rock-salt barium monoxide by PBE+D3 (remark: without LO-TO splitting) => ω_max(Γ) 88 cm-1 [measured: highest zone-centre phonon 146 cm⁻¹ (infrared TO mode)]
BaAl4Se7 (Pc) by r2SCAN+rVV10 => cell volume per atom 26.2 Å3/atom [measured: volume 25.32 Å³/atom (93 K, diffraction)]
gadolinium iron borate (No. 155) by hybrid DFT (HSE06) => μ_spin(Gd) 6.91 μ_B, μ_spin(Fe) 4.07 μ_B
Tl2Hg3Te4 (C2/c) by revPBE (remark: it relaxed far from the starting structure) => formation energy -0.18 eV atom⁻¹
rhombohedral bismuth(III) telluride (No. 166) by B3LYP (remark: it relaxed far from the starting structure) => highest zone-centre mode frequency (LO/TO splitting included) 141 cm-1
spinel manganese thiochromite (No. 227) by PBE+U => cell volume per atom 19.4 Å3/atom [measured: volume 18.45 Å³/atom (diffraction)]
Ag2VI3O11 (No. 61), based on the r²SCAN-rVV10 crystal structure by HSE06 with spin-orbit coupling => theoretical min. direct gap 2.07 eV
Ce3Ga3Ge2O10S3 (No. 190) by DFT (r2SCAN) => μ_spin(Ce) 0.93 μ_B